Task: estimate the r²SCAN result for natisite-type GeNa2O5Ti.
Answer: average volume per atom 13 A^3/atom
Measurements on GeNa2O5Ti (P4/nmm) find a volume of 12.71 Å³/atom (diffraction).

Task: estimate the r²SCAN result for Ba2ZnTeO6 [Fm-3m].
Answer: minimum swap energy ΔE_swap over pairs of unlike atoms 4.26 eV